Simulation summary

cubic strontium titanium trioxide (Pm-3m, cubic) | PBE | mean atomic volume 12.2 Å^3/atom [experiment: volume 11.91 Å³/atom (diffraction)]
AlPTe4 (I222, orthorhombic) | r2SCAN+D3(BJ) | mean atomic volume 34.2 Å^3/atom
InVO3 (Pnma, orthorhombic) | PET-OMat-S (machine-learned potential) | mean atomic volume 11.4 Å^3/atom
GST-124 (GeSb2Te4) (R3m, rhombohedral) | LDA | mean atomic volume 29.8 Å^3/atom
Mg2NiCd2Zn (F222, orthorhombic), +1% uniaxial strain along [100] | PBEsol | mean atomic volume 17.6 Å^3/atom
Ni3AgMg4 (Cmmm, orthorhombic) | PBE | mean atomic volume 15.3 Å^3/atom
ordered Na0.5Li0.5TaO3 (Cmmm, orthorhombic) | MACE-MPA-0+D3(BJ) (machine-learned potential) | mean atomic volume 11.7 Å^3/atom
ordered ZnSe0.75Te0.25 (Pmm2, orthorhombic) | Stillinger-Weber (force field) | mean atomic volume 24.3 Å^3/atom
Zr2Nb3C2N3 (I4mm, tetragonal), -3% biaxial strain in the (100) plane | PBE | mean atomic volume 11.2 Å^3/atom
titanium dicarbide (TiC2) (P6/mmm, hexagonal) | PBE | mean atomic volume 8.0 Å^3/atom
ordered Ga0.5Al0.5P0.5Sb0.5 (Pmm2, orthorhombic) | PBEsol | mean atomic volume 24.3 Å^3/atom
ordered Hf0.5Zr0.5 (P-6m2, hexagonal), -3% biaxial strain in the (0001) plane | PET-OMAD-S (machine-learned potential) | mean atomic volume 21.3 Å^3/atom
Ga4AlSb5 (I-4m2) | PBE | mean atomic volume 30.0 Å^3/atom
TiRuNbN3 (P3m1, trigonal) | r2SCAN | mean atomic volume 10.1 Å^3/atom
Zn3STe2 (C222, orthorhombic), -2.4% biaxial strain in the (001) plane | Stillinger-Weber (force field) | mean atomic volume 25.0 Å^3/atom
Li2IrGa (F-43m, cubic) | PBEsol | mean atomic volume 13.2 Å^3/atom [experiment: Li2IrGa (Fm-3m): volume 13.77 Å³/atom (diffraction)]